Hf2Ti3In3 intermetallic in Immm, no. 71 by r2SCAN meta-GGA -> volume per atom 20.0 Å³ per atom
BiCmV2O8 in I-4m2 by r2SCAN meta-GGA -> volume per atom 14.3 Å³ per atom
potassium cerium chloride (K3CeCl6) in R-3, no. 148 by r2SCAN+U -> volume per atom 34.8 Å³ per atom
C11H12F3NO2 in P2_1, no. 4 by r2SCAN+rVV10 -> volume per atom 9.2 Å³ per atom
IrCuZn2 intermetallic in Pmmn, no. 59 by r2SCAN meta-GGA -> volume per atom 13.1 Å³ per atom
YTaRu2 intermetallic in Fm-3m, no. 225 by r2SCAN meta-GGA -> volume per atom 17.2 Å³ per atom
PdPt14Cu intermetallic in Amm2, no. 38 by r2SCAN meta-GGA -> volume per atom 15.1 Å³ per atom
Pa2N2Po in I4/mmm, no. 139 by r2SCAN meta-GGA -> volume per atom 20.4 Å³ per atom
TaNi14Si in P4/mmm by r2SCAN meta-GGA -> volume per atom 10.9 Å³ per atom
fluorite-type platinum dialuminide by r2SCAN meta-GGA -> volume per atom 17.1 Å³ per atom; vs experimental value: volume 17.20 Å³/atom (diffraction)
silver scandium selenide (AgScSe2) in P-42_1m, no. 113 by r2SCAN meta-GGA -> volume per atom 21.9 Å³ per atom
zirconium sulfide (Zr8S3) in C2/m, no. 12 by r2SCAN meta-GGA -> volume per atom 19.5 Å³ per atom